Computed values

r2SCAN+rVV10 run on HfSnSeS2 (space group Pnma) finished: formation enthalpy = -1.25 eV/atom
r2SCAN+rVV10 run on Np2C (space group R-3m) finished: formation enthalpy = 0.05 eV/atom
r2SCAN+rVV10 run on tetragonal Cl5CsPb2 (space group I4/mcm) finished: formation enthalpy = -1.71 eV/atom
r2SCAN+rVV10 run on Fe3K2LiP4 (space group Ibam) finished: formation enthalpy = -0.50 eV/atom
DFT-PBE run on Ca2BiVO6 (space group Cmc21) finished: formation enthalpy = -2.50 eV/atom
DFT (r2SCAN) run on Si3N4 (silicon nitride) (space group P2/m) finished: formation enthalpy = -1.23 eV/atom; vs measured: Si3N4 (P63): formation enthalpy -828 kJ/mol, or -1.226 eV/atom (powder, 298.15 K, fluorine combustion calorimetry)
DFT (r2SCAN) run on ordered Mg0.5Zn0.5TiO3 (space group R3) finished: formation enthalpy = -2.92 eV/atom
DFT (r2SCAN) run on Al6Pt2Rh5 (space group R-3m) finished: formation enthalpy = -1.08 eV/atom
DFT (r2SCAN) run on Sr6CdPb2 (space group P-62m) finished: formation enthalpy = -0.48 eV/atom
r2SCAN+U run on FeNaO3Rb (space group Cmcm) finished: formation enthalpy = -1.59 eV/atom
DFT (r2SCAN) run on LaPdSb (space group P63/mmc) finished: formation enthalpy = -1.27 eV/atom
r2SCAN+U+rVV10 run on Cl2CrCsF (space group Cc) finished: formation enthalpy = -2.16 eV/atom